Calculated properties

tetragonal HfZrCSi (P4/mmm); AM05; density of states within about 0.2 eV of the Fermi level 0.184 states/eV per atom; mean Fermi velocity 4.280 10⁵ m/s
InGa3Sb4 (P-43m); LDA; shear modulus (Hill average) 28.92 GPa; Young's modulus (Hill average) 73.61 GPa; highest zone-centre vibration of the computed cell 216.8 cm⁻¹; energy of mixing from GaSb and InSb in the F-43m structure 12.11 meV/atom; Poisson's ratio (Hill average) 0.272; Vickers hardness (empirical estimate) 4.367 GPa
CsCl-type CsI (Pm-3m); revPBE; theoretical smallest direct gap 4.336 eV; vs observed: band gap 6.2 eV
tetragonal NbAl (I41/amd); GGA-PBEsol; resistivity from phonons at 300 K (in the basal plane) 35.11 μΩ cm; resistivity from phonons at 300 K (along c) 14.67 μΩ cm; electron-phonon coupling constant λ 0.379; electrons' mean free path at 300 K 5.882 nm
trigonal ordered Ga0.25Al0.75N (P3m1); GGA-PBEsol (remark: without LO-TO splitting); highest zone-center phonon 806 cm⁻¹
rhombohedral Al2NP (R-3m); RPBE; formation energy -0.43 eV per atom
calcite-type MgCO3, at 9 gigapascals; PET-MAD-S 1.6 (machine-learned potential); mean lattice thermal conductivity at 300 K 25.03 W/(m K); lattice thermal conductivity across the c axis at 300 K 24.37 W/(m K); lattice thermal conductivity along the c axis at 300 K 26.35 W/(m K); mean lattice thermal conductivity at 300 K with a single isotope of each element 25.60 W/(m K); vs observed: MgCO3 (R-3c) at ambient pressure: thermal conductivity 7.32 W/(m K) (polycrystal, 99% dense, 308 K, steady state); MgCO3 (magnesite, R-3c) at ambient pressure: thermal conductivity 5.82 W/(m K) (298 K, natural), thermal conductivity 5.83 W/(m K) (polycrystal, 298 K, average over crystal orientations)
rock-salt LiF; LDA; shear modulus (Hill average) 62.28 GPa; Young's modulus (Hill average) 150.8 GPa; elastic constant C11 159.4 GPa; elastic constant C12 50.57 GPa; elastic constant C44 68.15 GPa; Poisson's ratio (Hill average) 0.211; vs observed: shear modulus 49.1 GPa (298 K, ultrasonic pulse superposition), Young's modulus 110 GPa, C11 112 GPa (cubic, single crystal, 298 K), C12 42 GPa (single crystal, 300 K), C44 62.8 GPa (single crystal, 300 K), Poisson's ratio 0.225
hcp Zn, (0001) biaxial strain, ε = +1.2%; r²SCAN; resistivity from phonons at 300 K (in the basal plane) 6.889 μΩ cm; resistivity from phonons at 300 K (along c) 5.104 μΩ cm; electron-phonon coupling constant λ 0.409; electrons' mean free path at 300 K 16.89 nm; vs observed: unstrained Zn (P63/mmc): electron–phonon coupling constant 0.38 (by McMillan's formula, from Tc and Debye temperature, mu* = 0.1); unstrained Zn (hcp, P63/mmc): resistivity 5.83 μΩ cm (in the basal plane, 298 K), resistivity 6.16 μΩ cm (single crystal, along c, 293 K)
trigonal Ti2PtAl (P3m1); GGA-PBE; density of states within about 0.2 eV of the Fermi level 0.780 states/eV per atom; mean Fermi velocity 2.451 10⁵ m/s
orthorhombic Al3NP2 (Imm2); GGA-PBEsol (remark: doubtful: the gap is so narrow that the bands may be inverted); hole mass (harmonic mean over directions) 0.499 m_e
CsCl-type ScRu, (001) biaxial strain, ε = -0.5%; PET-MAD-S 1.6 (machine-learned potential); volume 16.2 Å³ per atom; vs observed: unstrained ScRu (Pm-3m): volume 16.43 Å³/atom (diffraction)
trigonal NbVB (P3m1); GGA-PBEsol; lowest optical phonon at the zone centre (negative if imaginary) 204.2 cm⁻¹
chalcopyrite Ga0.5Al0.5As; r²SCAN; shear modulus (Hill average) 45.81 GPa; Young's modulus (Hill average) 114.3 GPa; elastic constant C11 117.7 GPa; elastic constant C12 54.16 GPa; elastic constant C13 54.20 GPa
Sr2H2BrCl (P4mm); GGA-PBEsol; bulk modulus 40 GPa
ZrNb2CN2 (I4/mmm); RPBE; theoretical band gap 0.00 eV
fluorite CeO2, uniaxially strained by +2% along [111]; GGA-PBEsol; lattice constant a 5.410 Å; density 7.225 g/cm³; mean distance to the nearest neighbour 2.330 Å; shortest distance from Ce to its first shell of neighbours 2.330 Å; longest distance from Ce to its first shell of neighbours 2.380 Å; mean transverse strain -0.683 %; vs observed: unstrained CeO2 (Fm-3m): density 7.3 g/cm³ (approximate); unstrained CeO2 (fluorite, Fm-3m): a = 5.412 Å (powder, calcined at 900 °C, XRD)
LiH (Fm-3m); GGA-PBEsol; shear modulus (Hill average) 45.11 GPa; Young's modulus (Hill average) 96.68 GPa; elastic constant C11 91.73 GPa; elastic constant C12 10.57 GPa; elastic constant C44 48.41 GPa; highest zone-centre vibration of the computed cell 1028 cm⁻¹; vs observed: shear modulus 36.5 GPa (polycrystal, 298 K, 7Li isotope, Voigt average of single-crystal constants, ultrasound), Young's modulus 79.3 GPa (polycrystal, 298 K, 7Li isotope, Voigt average of single-crystal constants, ultrasound), C11 63.6 GPa (single crystal, ultrasonic sound velocity), C12 15 GPa (single crystal, 298 K, natural Li isotopes, adiabatic), C44 42.4 GPa (single crystal, ultrasonic sound velocity)
In2GaN3 (I4/mmm); GGA-PBEsol; volume 11.7 Å³ per atom
tetragonal AgMo3 (P4/mmm); GGA-PBEsol; theoretical band gap 0.00 eV
WMo3N4 (P-6m2); GGA-PBEsol; lowest optical phonon at the zone centre (negative if imaginary) 112.3 cm⁻¹; resistivity from phonons at 300 K (in the basal plane) 11.19 μΩ cm; resistivity from phonons at 300 K (along c) 64.21 μΩ cm; electron-phonon coupling constant λ 0.615; electrons' mean free path at 300 K 5.511 nm
LaScO3 (P-6m2); PET-OMAD-S (machine-learned potential) (remark: without LO-TO splitting); highest zone-center phonon 648 cm⁻¹
cubic WSi (Pm-3m); r²SCAN; volume 14.1 Å³ per atom
CdZnS2 (P-4m2), at 0.5 GPa; GGA-PBEsol; theoretical smallest direct gap 1.395 eV
BaBe2N2 (I4/mcm); PET-OMAD-S (machine-learned potential); mean lattice thermal conductivity at 300 K 9.162 W/(m K); lattice thermal conductivity across the c axis at 300 K 12.08 W/(m K); lattice thermal conductivity along the c axis at 300 K 3.326 W/(m K); mean lattice thermal conductivity at 300 K with a single isotope of each element 9.201 W/(m K)
rhombohedral ordered Ge0.5Si0.5C (R3m), (0001) biaxial strain, ε = +3%; PET-OMAD-S+D3(BJ) (machine-learned potential); energy relative to the unstrained cell 30.61 meV/atom; mean in-plane stress, positive in tension 13.20 GPa
trigonal Ta2B (P-3m1); LDA; density of states within about 0.2 eV of the Fermi level 0.699 states/eV per atom; mean Fermi velocity 4.006 10⁵ m/s
zinc-blende AlP (F-43m), +1.6% uniaxial strain along [001]; GFN1-xTB (tight binding); energy relative to the unstrained cell 1.176 meV/atom; uniaxial stress, positive in tension 1.095 GPa
rhombohedral CdCl2 (R-3m), uniaxially strained by +1.6% along [11-20]; HSE06@PBE; theoretical band gap 4.67 eV; vs observed: unstrained CdCl2 (R-3m): band gap 6.4 eV (single crystal, near-normal-incidence reflectance)
BAs (P-6m2); GFN1-xTB (tight binding) (remark: doubtful); electron effective mass 0.75 electron masses
K (Im-3m); GGA-PBEsol; bulk modulus 4 GPa; vs observed: bulk modulus 3.2 GPa (300 K)
Hf2TiN3 (P-3m1); GGA-PBEsol; resistivity from phonons at 300 K (in the basal plane) 17.76 μΩ cm; resistivity from phonons at 300 K (along c) 17.07 μΩ cm; electron-phonon coupling constant λ 0.720; electrons' mean free path at 300 K 4.716 nm